Simulation summary

Formula & Symmetry & System & Method & Remark & V/N [Å³/atom] & lab value \\
\hline
PbSeTeZn & P3m1 & - & r2SCAN & - & 32.8 & - \\
ordered Ti$_{0.5}$Zr$_{0.5}$N & P$\bar{6}$m2 & - & MACE-MPA-0 (machine-learned potential) & - & 10.8 & - \\
Ba2RuTaO6 & P4/mmm & +1% biaxial strain in the (001) plane & PET-OMat-S (machine-learned potential) & - & 14.0 & - \\
Ge$_{11}$Si & P3m1 & - & PBE & - & 23.6 & - \\
rock-salt LaAs & Fm-3m & -2% biaxial strain in the (001) plane & r2SCAN & - & 28.8 & unstrained LaAs (Fm-3m): volume = 28.72 Å³/atom (diffraction) \\
Na4RuPtSb4 & C2/m & +2.25% uniaxial strain along [010] & PBE & - & 26.1 & - \\
NbSiC2 & P3m1 & - & r2SCAN & - & 12.2 & - \\
RuO4 & C2/c & at 4 GPa & r2SCAN+D3(BJ) & - & 12.6 & - \\
wurtzite MgSe & - & - & MACE-MPA-0 (machine-learned potential) & - & 27.1 & - \\
Hg$_{2}$MgSTe$_{2}$ & P3m1 & - & MACE-MPA-0 (machine-learned potential) & - & 33.0 & - \\
ordered CuIn$_{0.25}$Ga$_{0.75}$O$_{2}$ & P$\bar{3}$m1 & - & MACE-MPA-0 (machine-learned potential) & - & 12.2 & - \\
K$_{4}$ZnSb$_{2}$ (potassium zinc antimonide) & C222$_{1}$ & - & PBEsol & - & 37.7 & - \\
ordered Mg$_{0.25}$Zn$_{0.75}$O & P3m1 & +1% biaxial strain in the (11-20) plane & MACE-MPA-0 (machine-learned potential) & - & 12.5 & - \\
AuAl$_{5}$S$_{8}$ (gold aluminum sulfide) & F$\bar{4}$3m & - & PBE+D4 & - & 18.1 & - \\
NiCu$_{3}$ intermetallic & Cmmm & at 3 GPa & AM05 & - & 10.8 & - \\
Mg$_{2}$PtPb intermetallic & P6$_{3}$/mmc & - & PET-OMAD-S (machine-learned potential) & - & 20.4 & - \\
CoPtNi intermetallic & Imm2 & +1.5% uniaxial strain along [100] & EAM (force field) & - & 12.0 & - \\
SrMg intermetallic & Pm$\bar{3}$m & at 2 GPa & PBE & - & 33.6 & - \\
ordered In$_{0.5}$Al$_{0.5}$ & R$\bar{3}$m & - & LDA & doubtful: it relaxed to a cell whose proportions differ from the given one's by over 8% & 20.8 & - \\
MgZn3S2Se2 & P3m1 & - & PBE+D3 & - & 21.8 & - \\
Au$_{3}$In intermetallic & Pm$\bar{3}$m & - & PBE+SOC & - & 18.8 & Au3In (Pmmn): volume = 17.98 Å³/atom (diffraction) \\
emplectite BiCuS$_{2}$ & - & - & PBE & - & 22.4 & volume = 21.85 Å³/atom (diffraction) \\
anti-NiAs-type NNb & - & - & RPBE & - & 10.9 & volume = 10.55 Å³/atom (diffraction) \\
AuO$_{6}$PSn$_{2}$ & Pmm2 & - & MACE-MPA-0 (machine-learned potential) & - & 13.5 & - \\
CaPdF$_{6}$ (calcium palladium fluoride) & R$\bar{3}$ & -2% biaxial strain in the (0001) plane & MACE-MPA-0 (machine-learned potential) & - & 15.9 & unstrained CaPdF6 (R-3): volume = 14.18 Å³/atom (diffraction) \\
HfSeTe & P2/m & +2.4% uniaxial strain along [100] & vdW-DF-cx & - & 27.6 & - \\
ordered GaAs$_{0.5}$P$_{0.5}$ & P3m1 & - & GFN1-xTB (tight binding) & - & 23.2 & - \\
SSeSn & P3m1 & +1.2% uniaxial strain along [1-100] & PBE+D3(BJ) & - & 24.1 & - \\
Pb$_{2}$HgSn$_{2}$Te$_{5}$ (lead mercury tin telluride) & P4mm & -1% biaxial strain in the (001) plane & PET-OMAD-S (machine-learned potential) & - & 30.0 & - \\
CuAu-ordered Ga$_{0.5}$Al$_{0.5}$N & - & -2% biaxial strain in the (001) plane & SCAN & - & 10.8 & - \\
Zn2SSe & P63mc & - & PBE & - & 21.9 & - \\
ordered PbZr$_{0.5}$Hf$_{0.5}$O$_{3}$ & R3m & - & RPBE & - & 15.2 & - \\